Task: estimate the TM result for In$_{3}$Co$_{4}$Mg [P4/mmm, No. 123].
Answer: mean density of states in a window of roughly ±0.2 eV centred on E$_{F}$ 0.431 states/eV per atom

Task: estimate the OFR2 result for Pd$_{6}$YSb [P4/mmm, No. 123] (uniaxial strain ε = -1.2% along [001]).
Answer: mean density of states in a window of roughly ±0.2 eV centred on E$_{F}$ 0.420 states/eV per atom

Task: estimate the PET-OMat-S (machine-learned potential) result for LiS [P63/mmc] (+1.5% biaxial strain in the (0001) plane).
Answer: energy difference ΔE with respect to the unstrained lattice 2.012 meV atom⁻¹ and half-trace of the in-plane stress tensor (compression negative) 1.231 GPa

Task: estimate the TASK result for C$_{9}$H$_{8}$BrNTe [P-1, No. 2].
Answer: electron band mass 1.84 mₑ

Task: estimate the mBJ result for ordered Sn$_{0.75}$Ge$_{0.25}$O$_{2}$ [Pmmm, No. 47] (-0.5% equibiaxial strain in (010)).
Answer: electron band mass 0.27 mₑ

Task: estimate the DFT-HSE06 result for Bi$_{2}$AuCuTe$_{6}$ [Cm, No. 8].
Answer: shortest Cu–X distance (X in the first shell) 2.610 Å and longest center-to-vertex distance in the Cu coordination polyhedron 2.626 Å

Q: What does GAM give for Pd$_{8}$Pt$_{4}$TaZr$_{3}$ [I4/mmm, No. 139]?
A: The theoretical band gap is 0.00 eV.

Q: What does DFT (LDA) give for Rh$_{6}$CoTa [P4/mmm, No. 123] (remark: doubtful: it includes the strain energy of another functional's geometry)?
A: The formation energy from the elements is -0.23 eV atom⁻¹.

Task: estimate the DFT-r2SCAN result for BiAg$_{4}$ [C2/m, No. 12].
Answer: Debye temperature from elastic constants 149.3 K

Task: estimate the DFT-r2SCAN result for Sn$_{4}$AuNi$_{2}$ [R-3m, No. 166] (+3.6% equibiaxial strain in (11-20)).
Answer: mean density of states in a window of roughly ±0.2 eV centred on E$_{F}$ 0.395 states/eV per atom, energy difference ΔE with respect to the unstrained lattice 23.93 meV atom⁻¹ and half-trace of the in-plane stress tensor (compression negative) 4.907 GPa

Q: What does DFT-HSE06 give for MgAsP [C222, No. 21]?
A: The theoretical E$_{g}$ (direct) is 1.759 eV and the median optical excitation energy is 4.960 eV.

Task: estimate the DFT-r2SCAN result for ScS2 [C2/m].
Answer: Hill-averaged shear modulus G$_{H}$ 40.42 GPa, polycrystalline Young's modulus (Hill) 104.5 GPa, Poisson's ratio (Voigt–Reuss–Hill average) 0.293, longitudinal wave speed c$_{L}$ in a polycrystal 6.705 km/s and speed of sound (shear waves, polycrystal) 3.629 km/s

Q: What does MACE-MPA-0 (machine-learned potential) give for Zn$_{2}$Cd$_{2}$KAs$_{3}$ [R-3m, No. 166]?
A: The min. optical phonon freq. at Γ (imag. as negative) is 21.09 cm-1.

Q: What does DFT-r2SCAN give for Lu$_{2}$La$_{2}$Ge$_{2}$O [I4/mmm, No. 139]?
A: The formation energy from the elements is -1.59 eV atom⁻¹.

Task: estimate the DFT-PBEsol result for Rh$_{3}$CoSb$_{4}$S$_{4}$ [R3, No. 146] (lattice parameters set to CoRh$_{3}$As$_{4}$S$_{4}$ values).
Answer: directionally averaged hole effective mass (harmonic mean) 0.362 mₑ

Q: What does r2SCAN+rVV10 give for ZnBr$_{2}$ (zinc bromide) [P-3m1, No. 164]?
A: The mean atomic volume is 25.0 Å³ per atom.
Experimentally, ZnBr2 (I41/acd) has a volume of 29.42 Å³/atom (diffraction).

Task: estimate the r2SCAN+SOC result for Ni$_{2}$BaSb$_{2}$ [I4/mmm, No. 139].
Answer: mean density of states in a window of roughly ±0.2 eV centred on E$_{F}$ 0.542 states/eV per atom

Task: estimate the DFT-r2SCAN result for WCrO6 [P4/nmm] (on the lattice of WMoO6).
Answer: mean NN distance 1.779 Å and average nearest-neighbor distance at the 5-coordinate Cr site 1.833 Å

Task: estimate the r2SCAN+rVV10 result for In$_{4}$AgHf$_{5}$ [P4/mmm, No. 123].
Answer: theoretical band gap 0.00 eV

Task: estimate the DFT-PBEsol result for FeCo2Ga3 [P4/mmm].
Answer: net spin moment 0.04 μB per atom

Q: What does DFT-HSE06 give for RuCa$_{4}$O$_{6}$ [R-3c, No. 167]?
A: The theoretical band gap is 1.49 eV.

Task: estimate the DFT-PBEsol result for AuPt$_{2}$Te$_{6}$ [P-31m, No. 162].
Answer: min. optical phonon freq. at Γ (imag. as negative) 56.12 cm-1

Q: What does DFT (LDA) give for LiCuPb2Cl6 [R3] (remark: doubtful: it relaxed to a cell whose proportions differ from the given one's by over 8%)?
A: The mean atomic volume is 22.8 Å³ per atom.

Task: estimate the DFT (LDA) result for Pb$_{3}$Au$_{2}$ [P6$_{3}$/mmc, No. 194].
Answer: mean density of states in a window of roughly ±0.2 eV centred on E$_{F}$ 0.493 states/eV per atom